rSCAN predicts that GaAl2N3 in I4/mmm ((001)-plane biaxial strain: -1.6%) has a calculated band gap of 3.2 eV. When GaAl2N3 (alloy, P63mc) is measured, the band gap is 4.87 eV (film, optical transmittance and reflectance).
HISS predicts that TiAlRu2 in C2/m has a calculated band gap of 0.0 eV.
HSE06 gives Rb3Bi3Te2SSe3 in Cm (same cell size and shape as K3Bi3Te2SSe3) a calculated band gap of 1.6 eV.
TPSSh predicts that TiSiC2 in P-4m2 (at 10 GPa) has a calculated band gap of 1.2 eV.
r2SCAN0 gives In2CF2 in P-3m1 a calculated band gap of 1.5 eV.
r²SCAN predicts that BaCaZnAs2 in Cmc21 has a calculated band gap of 0.8 eV.
HISS gives Pd2Si in Immm a calculated band gap of 0.0 eV. Experiment gives Pd2Si (P-62m) a band gap of 0 eV (a metal, no gap).
HISS gives 1T-vanadium(IV) selenide ([1-100]–[11-20] shear strain: +3%) a calculated band gap of 0.0 eV.
HSEsol predicts that BeMn3S4 in Cm has a calculated band gap of 3.4 eV.
M06-SX gives AgTlTe in Pnma a calculated band gap of 1.2 eV.
HSE06 predicts that cubic mercury(II) telluride in F-43m (uniaxially strained by +2% along [111]) has a calculated band gap of 0.0 eV. In experiments on unstrained HgTe (F-43m), the band gap is 0.0 eV (300 K).
GGA-PBEsol gives L12 TaIr3 in Pm-3m a calculated band gap of 0.0 eV.